DFT results

| Crystal | Symmetry | Case | experiment | Theory | Calculated band gap [eV] |
|---|---|---|---|---|---|
| LaFe2C2 | Fmmm, No. 69 | - | - | TM | 0.00 |
| HgTe | P63/mmc, No. 194 | same cell size and shape as PbTe | unstrained HgTe (F-43m): band gap = 0.0 eV (300 K) | HSE06 | 0.00 |
| Na2SiSeO6 | R3, No. 146 | same cell size and shape as Na2SiTeO6 | - | ωB97X | 9.13 |
| Ru2Ga3 | I4/mmm | +1.5% uniaxial strain along [100] | - | HSE06 | 0.00 |
| C54 TiSi2 | - | under biaxial strain of -3.6% in the (001) plane, other dimensions fixed | unstrained TiSi2 (Fddd): band gap = 0 eV (a metal, no gap) | PBEsol+DMFT | 0.00 |
| CdZnSSe | P3m1 | -2.4% biaxial strain in the (0001) plane | Cd0.5Zn0.5S0.5Se0.5 (wurtzite, P63mc): band gap = 2.43 eV (film, 300 K, optical transmission) | SCAN0 | 3.07 |
| InTaO4 | Cmmm, No. 65 | - | - | RS-DDH | 4.58 |
| CaMgAsCl | R-3m, No. 166 | at p = 6 GPa | - | rVV10 | 1.88 |
| Rb3Al2GaBi3H3 | R3, No. 146 | [1-100] axis strained uniaxially by +1% | - | HSE06 | 0.80 |
| WRu3AlGa | I4/mmm, No. 139 | - | - | HSE12s | 0.00 |
| WTiC | P-3m1 | - | - | GGA-PBEsol | 0.00 |
| zinc-blende CdSe | F-43m, No. 216 | - | band gap = 1.67 eV (zincblende) | LDA | 0.37 |